Q: What does DFT (PBEsol) give for FeSi-type PtAl?
A: The volume per atom is 14 Å³ per atom.

Q: What does DFT (r2SCAN) give for W3GaAl3Ge2 [C2]?
A: The volume per atom is 15 Å³ per atom.

Q: What does SevenNet-l3i5 (machine-learned potential) give for WCo2Pt [I-4m2]?
A: The volume per atom is 13 Å³ per atom.

Q: What does PET-OMat-S (machine-learned potential) give for Y3Ag2Ga [P4/mmm]?
A: The volume per atom is 24 Å³ per atom.

Task: estimate the MACE-MPA-0 (machine-learned potential) result for ScAlGa2Nb4O16 [P1].
Answer: volume per atom 11 Å³ per atom

Q: What does r²SCAN+rVV10 give for CaYAsS [R3m]?
A: The volume per atom is 24 Å³ per atom.

Q: What does DFT (r2SCAN) give for Pt2CuAl5 [Cmmm]?
A: The volume per atom is 15 Å³ per atom.

Q: What does DFT (r2SCAN) give for A15 Nb3Ga?
A: The volume per atom is 17 Å³ per atom.
As measured, it has a volume of 17.21 Å³/atom (diffraction).

Task: estimate the DFT (r2SCAN) result for Tl3CdBi [P2_1/m].
Answer: volume per atom 29 Å³ per atom

Q: What does r²SCAN+D3(BJ)-ATM give for Ac2SiBr2 [P-3m1]?
A: The volume per atom is 37 Å³ per atom.

Q: What does DFT (r2SCAN) give for ordered CaIn0.5Ga0.5P [P4mm]?
A: The volume per atom is 25 Å³ per atom.

Q: What does r²SCAN+SOC give for ordered Ba0.5Sr0.5F [R-3m]?
A: The volume per atom is 28 Å³ per atom.